Computed values

[HSE06] Mg3HgZn4Se8 (P3m1), -2% biaxial strain in the (0001) plane: computed E_g^dir = 1.498 eV, E(ε) − E(0) = 6.822 meV/atom, half-trace of the in-plane stress tensor (compression negative) = -2.135 GPa
[PBEsol] Cr2Rh3Cu (P4/mmm): formation energy from the elements = -0.04 eV per atom
[r2SCAN] Mg3MnO4 (Cmmm), on the lattice of Mg3CuO4: avg. NN distance r_NN = 2.035 Å, average distance from the Mn site to its 6 nearest neighbors = 2.154 Å
[LDA] Pb2 Y1 (#141): formation energy from the elements = -0.27 eV per atom [measured: Pb2 Y1 (phase not stated): formation enthalpy = -111.7 kJ/mol (direct isoperibol calorimetry)]
[PBEsol] Si1 Ti1 Zr1 (#62): formation energy from the elements = -0.81 eV per atom
[BEEF-vdW] RuGe4 (P3121) (remark: doubtful: the average over energy may be far from the value at the Fermi level itself, and can even change the other way): density of states within about 0.4 eV of the Fermi energy = 0.461 states/eV per atom
[r2SCAN] Mg1 Ni1 Rh6 (#12) (remark: doubtful: the average over energy may be far from the value at the Fermi level itself, and can even change the other way): density of states within about 0.2 eV of the Fermi energy = 0.940 states/eV per atom
[MACE-MPA-0 (machine-learned potential)] CaCuOS (P63mc): average volume per atom = 16.6 A^3/atom
[PBEsol] Nb1 O4 Rb3 (#121): formation energy from the elements = -2.21 eV per atom
[r2SCAN+rVV10] antimony tribromide (#162): average volume per atom = 33.4 A^3/atom [measured: SbBr3 (P212121): volume = 34.39 Å³/atom (diffraction)]
[HSE06] Mn1 N1 Pb2 Sb1 (#123), cell parameters taken from Pb2CaNSb: density of states within about 0.2 eV of the Fermi energy = 0.145 states/eV per atom, spin polarization near E_F = -48.99 %, largest local magnetic moment (spin contribution) = 4.566 μB
[M08-SO] C2H6Cd (#14), under 0.5 GPa: computed bandgap energy = 6.81 eV
[r2SCAN] Au2 Ga3 Zn1 (#115): computed bandgap energy = 0.00 eV
[r2SCAN+SOC] B2 C1 Rh2 Y1 (#139), under 10 GPa: density of states within about 0.2 eV of the Fermi energy = 0.310 states/eV per atom
[LDA] Fe1 Hf5 Mn4 (#123) (remark: doubtful): average volume per atom = 14.6 A^3/atom
[rev-vdW-DF2] Sn3S2Se4 (P3m1): hole effective mass m_h* harmonically averaged over directions = 0.634 m0, E − E(P-3m1 order, 33% unlike pairs) = -0.300 meV/atom